First-principles data

## Mo3InSe3 in P63/m
PET-OMAD-S (machine-learned potential) results
remark: without LO-TO splitting
highest Γ-point phonon frequency: 286 1/cm

## half-Heusler titanium nickel stannide in F-43m, (001) biaxial strain, ε = +2.25%
SCAN results
remark: without LO-TO splitting
highest Γ-point phonon frequency: 268 1/cm
measured: unstrained TiNiSn (F-43m): highest zone-centre phonon 255 cm⁻¹ (Raman spectroscopy)

## Al<sub>5</sub>CuNi<sub>2</sub>Ru<sub>2</sub> in P2/m
PET-OMat-S (machine-learned potential) results
remark: without LO-TO splitting
highest Γ-point phonon frequency: 396 1/cm

## Sr2HfSnO6 in Fm-3m
PBEsol results
remark: without LO-TO splitting
highest Γ-point phonon frequency: 838 1/cm

## titanium(III) nitride (TiN) in Fm-3m, lattice parameters set to ScN values
LAK results
remark: without LO-TO splitting
highest Γ-point phonon frequency: 360 1/cm

## Rb5AgSe3 in P-62m
PBE results
remark: without LO-TO splitting
highest Γ-point phonon frequency: 146 1/cm

## HgCdSeTe in R3m
CHGNet 0.3.0 (machine-learned potential) results
remark: without LO-TO splitting
highest Γ-point phonon frequency: 130 1/cm

## hexagonal close-packed metallic lithium, uniaxial strain ε = +2% along [11-20]
MEAM (force field) results
remark: without LO-TO splitting
highest Γ-point phonon frequency: 251 1/cm